Computed values

crystal, space group, method, atomic volume [Å3/atom], expt.
Ta2AgYTe6, P-1, r²SCAN+rVV10, 28.4, -
Sn2CrHf, I4/mmm, DFT (r2SCAN), 20.9, -
CrCoP, Pnma, DFT (r2SCAN), 11.5, -
Zn2Cu3O5, P42/mmc, DFT (r2SCAN), 11.2, -
Ga2Mg2O3, C2/m, DFT (r2SCAN), 11.9, -
Sn2(PO4)F, P21/c, r²SCAN+rVV10, 16.6, -
BiAgCu, P1, r²SCAN+rVV10, 21.2, -
YCuAlP, P4/nmm, r²SCAN+rVV10, 18.5, -
Ga2CuMn3, P-3m1, DFT (r2SCAN), 14.0, -
Tl3In2O5(OH)5, Pmn21, r²SCAN+rVV10, 10.7, -
Al2S3, R-3c, DFT-PBEsol, 17.1, -
Fe2MnO4, Imma, r²SCAN+U, 11.0, Fe2MnO4 (Fd-3m): volume = 10.96 Å³/atom (diffraction)
Rh4Fe3MnO12, P-6m2, r²SCAN+U, 10.7, -
Tl2NiGeO5, C2/m, r²SCAN+U, 13.7, -
NiMgSi2O6, P21/c, r²SCAN+U, 10.3, -
GaBiO2, Ibam, r²SCAN+rVV10, 18.3, -
Cr6ScLu2N9, R-3, hybrid DFT (HSE06), 10.0, -
CaCr6Sn, Cmcm, DFT (r2SCAN), 17.3, -
TiCuK2O4, P-4n2, r²SCAN+rVV10, 16.2, -
U3N5, R-3m, DFT (r2SCAN), 13.1, -
Zn3Ag2O4, P3m1, DFT (r2SCAN), 13.2, -
RuFeP3, C2/m, r²SCAN+rVV10, 13.2, -
ZrMnSe3, P-1, r²SCAN+rVV10, 23.7, -
MoNiO3, P6322, r²SCAN+U, 10.5, -
Sr3TaO5, Cm, DFT (r2SCAN), 15.8, -
Au3YP2, Cmcm, r²SCAN+rVV10, 20.7, -
RuCu3O4, P2/m, DFT (r2SCAN), 11.5, -
FeLa2S4, Pbam, r²SCAN+rVV10, 23.5, -
WRhYO6, P21/c, DFT (r2SCAN), 11.8, -
FeGeF7, P42/mmc, r²SCAN+U+rVV10, 16.0, -
SrC2, Pa-3, DFT-PBEsol, 18.9, SrC2 (I4/mmm): volume = 19.09 Å³/atom (diffraction)
Mo4In3N8, Pmma, DFT (r2SCAN), 11.4, -